Computed values

| Compound | Space group | Case | Functional | Result | observed |
|---|---|---|---|---|---|
| TaCo2Zn | Fm-3m | - | r2SCAN | total magnetic moment per atom 0.00 μB/atom | - |
| CoNiSi2 | P2_1 | pair: Co Ni | a learned potential | lowest two-atom swap energy from a machine-learned potential (MLIP-relaxed cells, no DFT relaxation) -0.01 eV; lowest alternative site-ordering energy with the crystal as zero, by MLIP on cells optimised with the MLIP and not DFT (smallest cells, or any cell when clearly below zero) -3 meV/atom | - |
| TaW5Si2 | Pmma | - | r2SCAN | B0 273 GPa | - |
| VO | Pm-3m | - | r2SCAN | atomic volume 9.9 A^3/atom | VO (Fm-3m): volume 8.57 Å³/atom (diffraction) |